Ga5AlP3As3 (P3m1), neutral As vacancy (site 1 of 3), 36-atom simulation cell | EV93 | largest on-site spin moment 0.127 μ_B
LaCe3Ni4Bi4 (P-43m) | PBEsol | largest on-site spin moment 0.716 μ_B | excess enthalpy over a mechanical mixture of F-43m LaNiBi and F-43m CeNiBi 4.648 meV/atom
Tl2ReCl2Br4(001) surface (C2/m), 17.7 Å slab | PBEsol (remark: not the ground state) | largest on-site spin moment 1.858 μ_B
BaFe2P2O8 (R-3) | vdW-DF-cx | largest on-site spin moment 3.558 μ_B; vs measured: ordered moment = 5 μB (for Fe, powder neutron diffraction)
Ba2TbSbO6 (Fm-3m) | PBEsol+SOC (remark: doubtful) | largest on-site spin moment 5.724 μ_B | largest magnitude of the atomic orbital moment μ_L 1.170 μ_B
M-type gadolinium tantalate(010) surface (C2/c), 5.5 Å slab | HSE06 | largest on-site spin moment 6.911 μ_B
HoCd2(11-20) surface (P6/mmm), 4.9 Å slab | PBEsol | largest on-site spin moment 3.450 μ_B
MnBiS2Cl (Pnma) | LDA (remark: not the ground state) | largest on-site spin moment 4.420 μ_B